wurtzite CdTe (space group P63mc, #186), started as Cmc21 by PBEsol -> calculated minimum vertical band gap 0.684 eV; vs expt.: CdTe (P63mc): band gap 1.47 eV (film, UV-Vis absorption)
AgScSTe (space group P1), on the lattice of AgInSTe by HSE06 -> calculated minimum vertical band gap 2.095 eV